Computed values

Crystal & System & measured & Functional & Remark & Result \\
\hline
amorphous Al2O3 film surface with an areal OH density of 7.2/nm² & reaction [C4H12NSi]* + Mo(PhEt)2 → [C4H12NSi]Mo(PhEt)* + PhEt (Mo(PhEt)2 = bis(ethylbenzene)molybdenum) at a full inhibitor layer of bis(dimethylamino)dimethylsilane (bound by SiMe2(NMe2)2 + H* → SiC4H12N* + C2H7N; 1.8 per nm²), less one molecule per cell,, lateral cell area 1.11 nm², under 10 Pa of gas & - & transition-state theory on HSE06-D3(BJ)//r²SCAN+rVV10 & not checked against measurements; crowded by its periodic images; from a constrained structure, not a true saddle; one patch of a glass that a learned potential made; the slab has a lower form; with estimated vibrations & log10 of the net rate per site in s⁻¹ at 150 °C, for this reaction in the absence of competing ones -27.0; log10 of the net rate per site in s⁻¹ at 250 °C, for this reaction in the absence of competing ones -21.1; log10 of the net rate per site in s⁻¹ at 350 °C, for this reaction in the absence of competing ones -18.1 \\
WO2H⁻ formation by electron attachment to gas-phase WO2H2 with loss of a neutral hydrogen atom & - & - & ωB97M-V//ωB97X-D3(BJ) & not checked against measurements; a ground state's spin is unsure; spin-contaminated & thermochemical threshold E_th(0 K) 1.24 eV \\
amorphous In-Zn oxide (In:Zn = 1:1) & O atom (bonded to 4 In at 2.11 to 2.32 Å), defect-free, quenched sample 3 & - & r²SCAN with semicore states & such values missed their lab check; a learned potential made the glass & C_Q(¹⁷O) -1.95 MHz \\
wurtzite AlN with B on 8.33% of the cation sites & (0001) film at +1% biaxial strain, one quasi-random Al44B4N48 cell & - & r²SCAN+rVV10 & - & density 3.260 g/cm³; effective polar phonon frequency (⊥ c) 653 cm⁻¹; effective polar phonon frequency along the c axis 609 cm⁻¹ \\
baddeleyite-type hafnium dioxide & Sr(Hf), μ_tot(q = 0) = 0 μB, μ_tot(q = -1) = 1 μB, q = -1 in a metastable atomic configuration & - & r2SCAN & one charge is never the lowest (negative U); one vibration describes it poorly; such values missed their lab check & accepting-mode phonon energy ħΩ for charge state 0, along the 0/-1 configuration coordinate 50 meV; electron–phonon coupling strength (Huang–Rhys factor) in charge state -1, from the geometry of charge state 0 110; accepting-mode phonon energy ħΩ for charge state -1, along the 0/-1 configuration coordinate 35 meV \\
thermal atomic layer deposition of TiAl on the Al-terminated (110) surface of γ-TiAl with a TiBr4/Al(CH3)3/H2 pulse sequence & doses: 10 Pa for 2 s then 100 Pa for 10 s then 100 Pa for 10 s, with 5 s purges & - & a mean-field microkinetic model on r²SCAN+rVV10//rev-vdW-DF2 (worse than guessing on published processes) & this model missed its lab check; saturation is unsure, as dense layers rebuild the surface; the slab's lower magnetic state isn't used; no growth of TiAl, with solid TiC favoured; that may be false, as this functional puts deposition too far uphill; not yet steady & net Al GPC at 100 °C -0.0070 atoms/nm²; net Ti GPC at 100 °C 0.00 atoms/nm² \\
pristine iridium (111) substrate & C atom (bonded to H and 2 C, and to Ir of the surface; C-C 1.49 to 1.51 Å, C-surface Ir 2.08 Å; one of 2 alike) of intact adsorbed CoCp2, adsorbed at an areal density of 0.98/nm² & - & r²SCAN+rVV10 & partly dissociated, with a bond stretched by over 18% & r(C-H) 1.10 angstrom; height h above the top non-H atom of the adsorbate-free slab 2.1 angstrom \\
amorphous SiO2 with 4.1 OH per nm² & reaction O-[C5H13O2Si]* + Mo(NtBu)2(NMe2)2 → O-Mo(NtBu)2(NMe2)* + [C5H13O2Si]NMe2 (Mo(NtBu)2(NMe2)2 = bis(tert-butylimido)bis(dimethylamido)molybdenum) at a full inhibitor layer of trimethoxy(propyl)silane (bound by Si(nPr)(OMe)3 + H* → SiC5H13O2* + CH4O; 2.8 per nm²), 1.45 nm² cell & - & rev-vdW-DF2//r²SCAN+rVV10 & not checked against measurements; from a constrained structure, not a true saddle; one patch of a glass that a learned potential made; the slab has a lower form & E_TS relative to the separated reactants 4.33 eV; E_a from the adsorbed state 5.03 eV \\
amorphous ternary oxide containing indium and gallium in a mole ratio of 3 to 1 & O atom (bonded to 2 In and 1 Ga at 1.85 to 2.12 Å), quenched sample no. 2, free of defects & - & LAK on r²SCAN geometries & such values missed their lab check; a learned potential made the glass & C_Q(¹⁷O) 4.10 MHz \\
amorphous In-Ga-Zn oxide (In:Ga:Zn = 3:1:1) & mean spectrum of 8 random O atoms, defect-free, quenched sample 4, 1 eV broadening, energy scale calibrated to ZnO's measured peak & - & r²SCAN with a full core hole & such values missed their lab check; a learned potential made the glass & photon energy at which the O K-edge absorption cross section first reaches 0.25 Mb 531.77 eV; centroid energy of the O K-edge absorption spectrum between 528 and 548 eV 538.40 eV; position of the 1st of 2 absorption peaks at the O K edge 533.7 eV; energy of the 2nd of 2 peaks in the O K-edge XANES 537.2 eV \\
bare Co(0001) & MoCl5 adsorbed on a full inhibitor layer of 3-hexyne (bound by hexyne → C6H9* + ½ H2; 3.4 per nm²), 1.47 nm² cell, gas at 10 Pa & - & transition-state theory on r²SCAN+rVV10 & not checked against measurements; each molecule is taken to wait as the bound ion; the adsorbed precursor is ionized, so this holds only at about one per cell; with estimated vibrations & log10 of the fractional coverage of physisorbed or chemisorbed intact molecules in equilibrium with the gas at 400 °C, not counting reactions -0.4 \\
reaction in water with HCl and As(OH)2(OAs(OH)2) as reactants and AsCl(OH)2 and As(OH)3 as products & in pure water, 1 M undissociated molecules, continuum solvation only & - & PBE0-D3(BJ)/SMD//B3LYP-D4 & checked against only a few measurements & Δ_rG(25 °C) -41.9 kJ/mol \\
seventh transition state in the aqueous cleavage of the Si-N bond of Si(NH2)3-NHSiH3 (a cluster model of silicon nitride) by acid hydrolysis with H3O⁺ & 3 further explicit waters, etchant at 1 mol/L, associative path; at this point: Si-N breaks & - & ωB97M-V/SMD//B3LYP-D4 & - & Wiberg bond order between the central Si and the leaving N 0.19; intrinsic atomic orbital partial charge on the central silicon atom 1.77 e; charge of the departing N atom in the intrinsic atomic orbital basis -0.98 e \\
Al-doped anatase TiO2 with 2 Al substituting for Ti and 1 oxygen vacancy per 16 formula units & lowest-energy configuration found, relaxed to zero stress, space group P2/m, parent anatase axes with a ≤ b, single domain at 0 K and constant strain & - & PBEsol & the same calculation in r2SCAN+rVV10 missed its lab check & directionally averaged static relative permittivity ε_r 39.4; static k-value in the a direction 38.0; static κ along the b axis 56.8; static dielectric constant along c 23.4 \\
near-interface Ga dangling bond backed by three N, Al2SiO5 on GaN(0001) & 0.9 Å into the GaN from interface 1, the Ga face, (0001), of GaN against Al2SiO5, total charge 0, reaction: Ga• + H2 → Ga-H + H & - & HISS & one path at one site in one model; the released atom ends up bonded, not free; not checked against measurements & initial-state energy on the reaction path, measured from the bare neutral dangling bond and isolated H2 1.04 eV; transition-state energy relative to the isolated neutral dangling bond and gas-phase H2 1.65 eV; asymptotic reaction energy (separated reactants to separated products) 1.27 eV \\
H2NCH2CH2NH2-assisted aqueous reaction Si(NHSiH3)2(OH)-NHSiH3 + H2O (Si–N cleavage, silicon nitride cluster model) & explicit solvation by 3 further H2O, 1 mol dm⁻³ etchant, by an associative mechanism & - & PBE0-D3(BJ)/SMD//B3LYP-D4 & this method missed its lab check & relative Gibbs energy of the post-reaction complex (25 °C, separated reactants as zero) -11.4 kJ/mol \\
the gas-phase dissociative ionization e⁻ + IrO(OH) → Ir(OH)⁺ + O + 2 e⁻ & - & - & ωB97M-V//ωB97X-D3(BJ) & not checked against measurements; unsure, as CCSD(T) disagrees & thermochemical threshold E_th(0 K) 14.26 eV \\
an isolated pair of neutral La and Hf atoms & lowest electronic state found, classical scattering by the repulsive part of the potential, by centre-of-mass energy & - & scalar-relativistic CCSD(T) & not checked against measurements & cross section for momentum transfer at an energy of 100 eV 5.71 Å²; cross section for momentum transfer at an energy of 300 eV 3.71 Å²; cross section for momentum transfer at an energy of 1000 eV 2.13 Å² \\
Sb6 cluster adsorbed on monolayer MoS2 & before reaction with the surface & - & rev-vdW-DF2 & the same calculation in r2SCAN+rVV10 missed its lab check; the flat form isn't level & energy of the heaped or upright form less the flat-lying form -1.61 eV \\
O vacancy plus 2 H near the a-SiO2/a-InGaZnO4 heterointerface, model 2 & in the amorphous InGaZnO4, 3.2 Å away from interface 1 & - & HSE06 & one site in one model; one charge is only metastable; the glass itself may hold the carrier; the passivant doesn't stay bonded at the defect; the defect moves or rebonds away from this site; an unsure charge correction; its depth differs with its charge; this method missed its lab check & (+4/+2) charge transition level above the a-InGaZnO4 VBM 2.76 eV \\
orthorhombic palladium monosilicide & - & a = 5.617, b = 3.391, c = 6.153 Å (diffraction, on the paper's own axes) & r2SCAN & - & unit cell dimension a 5.5839 angstrom; cell length b 3.4474 angstrom; lattice constant c 6.1344 angstrom \\
gas-phase reaction Ru(C2H5)Cp(CO)2 + cyclo[CH2SiH2CH2SiH2] → Ru(CH2SiH2CH2SiH2CH2CH3)Cp(CO)2 & second reactant: a molecular model of a carbosilane ring of two Si; surface modeled: a low-k organosilicate & - & ωB97X-D3(BJ) & - & d(Ru-C) for the reacting bond of reactant 1 2.13 angstrom; BO_Mayer(Ru–C) of the reacting bond in reactant 1 0.91; q(Ru) (Hirshfeld, reactant 1) 0.33 e; Si–C interatomic distance for the bond undergoing reaction in the second reactant 1.89 angstrom; Si-C Mayer BO (reacting bond, reactant 2) 1.03; Hirshfeld charge of the reacting Si atom in the second reactant 0.34 e \\
the gas-phase reaction BCl → B + Cl & - & - & PBE0-D3(BJ) & - & length of the B-Cl bond to the dissociating ligand before dissociation 1.717 angstrom; overall Wiberg-Mayer bond order between the leaving ligand and the rest of the complex 1.60; relaxed force constant of the dissociating bond 348 N/m; Bader charge of the leaving ligand in the reactant -0.76 e; vertical bond dissociation energy, electronic energy only 515 kJ/mol \\
AlCl2F adsorbed on the Al-terminated Al3Ti(110) surface & - & - & r²SCAN+rVV10//rev-vdW-DF2 & the same calculation in rev-vdW-DF2 missed its lab check & binding energy to the surface (negative if bound) -2.29 eV; formation energy w.r.t. Al(s) + HCl(g) + HF(g) + H2(g) -5.65 eV \\